Compound	Space group	Case	Theory	Result	expt.
C6H8Br2N2Ni	P2/c	-	r2SCAN+rVV10	density 2.418 g/cm³; mean distance to the nearest neighbour 1.271 Å; lattice constant a 7.111 Å; lattice constant b 10.44 Å; lattice constant c 6.873 Å; β of the conventional cell 118.4 °	-
Ga5PtZr3	P-62m	-	PBEsol	density 8.804 g/cm³; mean distance to the nearest neighbour 2.637 Å; lattice constant a 6.639 Å; lattice constant c 4.039 Å; mean distance from the Zr site to its 15 nearest neighbours 3.100 Å	-
Se2Br	C2/m	-	rev-vdW-DF2	density 4.721 g/cm³; mean distance to the nearest neighbour 2.597 Å; lattice constant a 13.21 Å; lattice constant b 3.679 Å; lattice constant c 7.637 Å; β of the conventional cell 115.6 °	-
RuAgCsCl6	P312	-	r²SCAN	density 3.143 g/cm³; mean distance to the nearest neighbour 2.504 Å; lattice constant a 6.664 Å; lattice constant c 7.619 Å; mean distance from the Cs site to its 6 nearest neighbours 3.462 Å	-
Pb3SnTi2O9	Pm	-	r²SCAN	density 8.307 g/cm³; mean distance to the nearest neighbour 2.035 Å; lattice constant a 5.738 Å; lattice constant b 3.974 Å; lattice constant c 8.941 Å; β of the conventional cell 106.1 °	-
Cs2SbF6	Fm-3m	-	r²SCAN	density 4.264 g/cm³; mean distance to the nearest neighbour 2.307 Å; lattice constant a 9.210 Å; mean distance from the Sb site to its 6 nearest neighbours 2.033 Å	-
Pd2AgSn	Pmmm	-	r²SCAN	density 10.82 g/cm³; mean distance to the nearest neighbour 2.830 Å; lattice constant a 3.996 Å; lattice constant b 8.044 Å; lattice constant c 8.395 Å; mean distance from the Ag site to its 12 nearest neighbours 2.895 Å	-
W3VHf2	P4/mmm	-	r²SCAN	density 15.56 g/cm³; mean distance to the nearest neighbour 2.766 Å; lattice constant a 3.208 Å; lattice constant c 9.947 Å; mean distance from the Hf site to its 14 nearest neighbours 3.039 Å	-
SnPb3SeSTe2	Cm	-	HSE06	density 7.440 g/cm³; mean distance to the nearest neighbour 2.959 Å	-
MgZn2Au8	C2/m	-	PBEsol	density 15.91 g/cm³; mean distance to the nearest neighbour 2.717 Å; lattice constant a 14.46 Å; lattice constant b 4.019 Å; lattice constant c 6.586 Å; β of the conventional cell 109.3 °	-
Au5Hf	Cmmm	-	r²SCAN	density 17.84 g/cm³; mean distance to the nearest neighbour 2.838 Å; lattice constant a 4.401 Å; lattice constant b 12.08 Å; lattice constant c 4.074 Å; mean distance from the Au site to its 12 nearest neighbours 2.952 Å	-
CdLiCsF6	P-31c	-	r²SCAN	density 3.729 g/cm³; mean distance to the nearest neighbour 2.109 Å; lattice constant a 5.379 Å; lattice constant c 13.02 Å; mean distance from the Cd site to its 6 nearest neighbours 2.083 Å	-
C15 Os2La	-	-	PBEsol	density 15.35 g/cm³; mean distance to the nearest neighbour 2.864 Å; lattice constant a 7.661 Å; mean distance from the La site to its 16 nearest neighbours 3.211 Å	a = 7.736 Å (diffraction)
Pb4GeSi7	P3m1	-	r²SCAN	density 5.688 g/cm³; mean distance to the nearest neighbour 2.516 Å; lattice constant a 3.761 Å; lattice constant c 26.17 Å; mean distance from the Pb site to its 4 nearest neighbours 3.221 Å	-
B8 MgTe	-	-	HSE06+D3	density 4.945 g/cm³; mean distance to the nearest neighbour 2.944 Å; lattice constant a 4.168 Å; shortest distance from Mg to another atom 2.944 Å	MgTe (wurtzite, P63mc): density 3.85 g/cm³
GeSnO2I2	P4mm	-	r2SCAN+rVV10	density 5.987 g/cm³; mean distance to the nearest neighbour 2.570 Å; lattice constant a 3.700 Å; lattice constant c 9.666 Å; mean distance from the I site to its first shell of neighbours 3.726 Å	-
IrHf2Si2	C2/m	-	r²SCAN	density 12.27 g/cm³; mean distance to the nearest neighbour 2.516 Å; lattice constant a 10.02 Å; lattice constant b 3.964 Å; lattice constant c 9.391 Å; β of the conventional cell 118.6 °	-
Mg3SnGe5P6	Cm	-	r²SCAN	density 4.243 g/cm³; mean distance to the nearest neighbour 2.517 Å; lattice constant a 6.477 Å; lattice constant b 11.21 Å; lattice constant c 8.271 Å; β of the conventional cell 105.1 °	-
MnWSe4	C2/m	-	rev-vdW-DF2	density 7.511 g/cm³; mean distance to the nearest neighbour 2.478 Å; lattice constant a 13.57 Å; lattice constant b 3.393 Å; lattice constant c 5.899 Å; β of the conventional cell 115.5 °	-
Ga3Y	Pm-3m	-1% biaxial strain in the (001) plane	r²SCAN	density 6.576 g/cm³; mean distance to the nearest neighbour 2.972 Å; shortest distance from Ga to its first shell of neighbours 2.972 Å; longest distance from Ga to its first shell of neighbours 2.993 Å; strain normal to the (001) plane 0.396 %	-
In2AsPS6	Pmmn	-	HSE06	density 3.280 g/cm³; mean distance to the nearest neighbour 2.292 Å; lattice constant a 7.195 Å; lattice constant b 8.124 Å; lattice constant c 9.145 Å	-
GaHgNi2	P42/mmc	-	r²SCAN	density 11.74 g/cm³; mean distance to the nearest neighbour 2.531 Å; lattice constant a 6.190 Å; lattice constant c 5.725 Å; mean distance from the Ni site to its 12 nearest neighbours 2.691 Å	-
Ga3B2Sb5	I-4m2	-	r²SCAN	density 5.751 g/cm³; mean distance to the nearest neighbour 2.487 Å; lattice constant a 4.067 Å; lattice constant c 29.32 Å; mean distance from the Ga site to its 4 nearest neighbours 2.597 Å	-
InCuPd2	P4/mmm	-	r²SCAN	density 10.61 g/cm³; mean distance to the nearest neighbour 2.750 Å; lattice constant a 4.066 Å; lattice constant c 3.704 Å; mean distance from the Pd site to its 12 nearest neighbours 2.792 Å	-
Ni6PdIr2Ru3	Pmm2	-	PBEsol	density 13.02 g/cm³; mean distance to the nearest neighbour 2.540 Å; lattice constant a 3.624 Å; lattice constant b 3.684 Å; lattice constant c 10.95 Å; mean distance from the Ru site to its 12 nearest neighbours 2.583 Å	-
C4H9PO4S	Pc	-	HSE06+D3	density 1.472 g/cm³; mean distance to the nearest neighbour 1.245 Å; lattice constant a 7.139 Å; lattice constant b 5.170 Å; lattice constant c 13.22 Å; β of the conventional cell 121.6 °	-
LuY3C3	Cc	-	r²SCAN	density 6.660 g/cm³; mean distance to the nearest neighbour 2.385 Å; lattice constant a 7.813 Å; lattice constant b 11.12 Å; lattice constant c 6.730 Å; β of the conventional cell 125.4 °	-
Ga8NAs4Sb3	R3m	-	r²SCAN	density 5.441 g/cm³; mean distance to the nearest neighbour 2.408 Å; lattice constant a 4.054 Å; lattice constant c 79.55 Å; mean distance from the Ga site to its first shell of neighbours 2.482 Å	-
Bi2Sb2Se3Te3	R3m	R3m order with 20% unlike pairs	r2SCAN+D3(BJ)	density 6.912 g/cm³; mean distance to the nearest neighbour 2.957 Å	-
SbBi3	Im-3m	-	r²SCAN	density 9.366 g/cm³; mean distance to the nearest neighbour 3.214 Å; lattice constant a 6.427 Å; mean distance from the Bi site to its 2 nearest neighbours 3.214 Å	-
AlAg8	I4/mmm	-	r²SCAN	density 9.642 g/cm³; mean distance to the nearest neighbour 2.850 Å; lattice constant a 8.656 Å; lattice constant c 4.091 Å; mean distance from the Al site to its 12 nearest neighbours 2.863 Å	-
Ni2PtFe3	P3m1	-	PBEsol	density 11.12 g/cm³; mean distance to the nearest neighbour 2.510 Å; lattice constant a 2.576 Å; lattice constant c 12.47 Å; mean distance from the Fe site to its 12 nearest neighbours 2.568 Å	-